wurtzite zinc telluride (P63mc), (10-10) surface, 14.8 Å film
functional: DFT (PBEsol)
calculated E_gap: 1.6 eV
expt.: ZnTe (P63mc): band gap = 2.3 eV (nanostructure, micro-photoluminescence of single nanowires at room temperature)

ZrTi4N5 (Immm), (001) surface, 15.1 Å film
functional: r2SCAN meta-GGA
vacuum work function: 2.9 eV

Hf3Ge2 (P4/mbm), As substituting for Ge, 1 in 12
functional: PET-OMat-S (machine-learned potential)
substitution energy E_sub: -0.5 eV

titanium monosilicide (TiSi) (Fm-3m), (110) surface, 9.0 Å film
functional: DFT (PBE)
density of states N(E) averaged over approximately EF ± 0.2 eV: 0.695 states/eV per atom